vdW-DF2 predicts that ordered Mg₀.₅Zn₀.₅SiN₂ (space group #7) (-1.2% axial strain in the [010] direction) has a calculated band gap of 3.9 eV. GGA-PBEsol predicts that rock-salt TbAs ((001) biaxial strain, ε = -0.75%) has a calculated band gap of 0.0 eV. r2SCAN meta-GGA gives YSc2N3 (space group P-3m1) (-4.5% biaxial strain in the (0001) plane) a calculated band gap of 0.0 eV. HSE06@PBE predicts that HfPbO₄ (space group #115) (at 5 GPa) has a calculated band gap of 1.7 eV. HSEsol gives ordered In₀.₅Al₀.₅N (space group #156) ((0001) biaxial strain, ε = -1%) a calculated band gap of 1.9 eV. Experiment gives In0.5Al0.5N (alloy, wurtzite, P63mc) an optical gap of 2.56 eV (film, sputtered on sapphire, degenerate n-type 10^20-10^21 cm-3, Burstein-Moss shifted). r2SCAN meta-GGA gives a two-dimensional structure of BiSbSe₃ (in-plane εxx = εyy = -2%) a calculated band gap of 1.1 eV. HSE06 hybrid DFT gives tetragonal PbTiO₃ (-1.6% axial strain in the [001] direction) a calculated band gap of 3.2 eV. B3PW91 gives zinc-blende HgTe a calculated band gap of 0.0 eV. Experimentally, HgTe (F-43m) has a band gap of 0.0 eV (300 K). r2SCAN+rVV10 predicts that GeSi₂N₄ (space group #74) has a calculated band gap of 2.4 eV. GW (G₀W₀@PBEsol) predicts that MgZnO2 (space group R-3m) (-4.5% biaxial strain in the (0001) plane) has a calculated band gap of 4.9 eV. Experiment gives MgZnO2 (alloy, P63mc) a band gap of 4.5 eV (film). LAK predicts that Hf₃Si₃N₈ (space group #146) has a calculated band gap of 3.5 eV. SCAN gives Fe₂Pt₃Ni₃ (space group #25) ((001) biaxial strain, ε = +2.4%) a calculated band gap of 0.0 eV.